Computed values

YIn4N5 (space group Immm); PET-OMAD-S (machine-learned potential) (remark: without LO-TO splitting); top optical phonon: 545 cm⁻¹
monoclinic As₄GeSiSn (space group #3); PBE; calculated band gap: 0.0 eV
monoclinic ordered Sn₀.₀₆₂₅Si₀.₄₃₇₅Ge₀.₅ (space group #8), +1.2% biaxial strain in the (100) plane; MACE-MPA-0 (machine-learned potential); volume: 23 Å³ per atom
monoclinic ordered Hf₀.₅Ti₀.₅VO₄ (space group #3), +0.8% biaxial strain in the (001) plane; PBE; density of states within about 0.4 eV of the Fermi level: 0.380 states/eV per atom; spin polarisation near the Fermi level: 97.77 %; largest spin moment on one atom: 1.074 μB; energy relative to the unstrained cell: 1.124 meV/atom; mean in-plane stress, positive in tension: 2.051 GPa
Nb2O5 (space group Pbam), -0.5% uniaxial strain along [010]; PBEsol; static permittivity: 19 [expt.: unstrained Nb2O5 (amorphous): static permittivity 40]
Li4CoF7 (space group F-43m), +1.5% biaxial strain in the (001) plane, other dimensions held; PBE (remark: doubtful: the cells may differ in a second way, such as a distortion that only some of them made, so their differences needn't come from the stated change); energy relative to the unstrained cell: -4.448 meV/atom; mean in-plane stress, positive in tension: 1.340 GPa; density of states within about 0.4 eV of the Fermi level: 0.386 states/eV per atom; spin polarisation near the Fermi level: -32.60 %
hexagonal ordered AlIn₀.₅Ga₀.₅S₃ (space group #187); r2SCAN; volume: 21 Å³ per atom
rhombohedral silver copper chloride (AgCuCl₂) (space group #166); r2SCAN; mean electron mass: 0.29 electron masses
tetragonal lead scandium tantalum oxide (Pb₂ScTaO₆) (space group #123), at 4 GPa; HSE06; calculated smallest direct gap: 3.106 eV
monoclinic GeNbSi₃Ti₃ (space group #6); r2SCAN+SOC; density of states within about 0.2 eV of the Fermi level: 0.530 states/eV per atom
tetragonal manganese cobalt gallium germanide (Mn₃Co₃GaGe) (space group #99), +1% uniaxial strain along [001]; PBEsol; mean transverse strain: -0.419 %
Zn2NCl (space group R3m), -2% biaxial strain in the (0001) plane; PBE+D3(BJ); energy relative to the unstrained cell: 9.014 meV/atom; mean in-plane stress, positive in tension: -4.361 GPa
Ge3Si (space group P-3m1); Tersoff (force field); volume: 22 Å³ per atom
InGaSb2 (space group Cm); PET-MAD-S 1.6+D3(BJ) (machine-learned potential); volume: 31 Å³ per atom
tetragonal cesium barium tin iodide (Cs₂BaSnI₆) (space group #83); r2SCAN; hole mass (harmonic mean over directions): 0.389 m_e
rhombohedral AuC₂N₂Na (space group #148), at 10 GPa; SevenNet-l3i5 (machine-learned potential); volume: 14 Å³ per atom
trigonal ordered Sn₀.₅Ge₀.₅O₂ (space group #164); rVV10; energy of formation: -1.5 eV per atom
ordered W₀.₅Mo₀.₅S₂, sheet, +3% uniaxial strain in its plane, at right angles to a shortest lattice vector; vdW-DF; energy relative to the unstrained cell: 9.643 meV/atom; uniaxial stress, positive in tension: 3.310 N/m
tetragonal strontium cobalt oxide (Sr₂Co₂O₅) (space group #123); rVV10; net moment: 0.6 μB per atom
tetragonal magnesium iron oxide (MgFe₂O₄) (space group #141), +2.4% biaxial strain in the (100) plane; SevenNet-0 (machine-learned potential); volume: 11 Å³ per atom [expt.: unstrained MgFe2O4 (P4122): volume 9.98 Å³/atom (diffraction)]
beta-ClCu; PBE+D3(BJ); lowest optical phonon at the zone centre (negative if imaginary): 29.29 cm⁻¹
Nb2Mo2S5Se3 (space group P3m1), +2.4% biaxial strain in the (0001) plane; PBE+D3(BJ); volume: 20 Å³ per atom
HfZrO4 (space group P-4m2), -0.8% biaxial strain in the (001) plane; r2SCAN; volume: 11 Å³ per atom
trigonal BiClCuSb (space group #156), at 0.5 GPa; LDA; volume: 28 Å³ per atom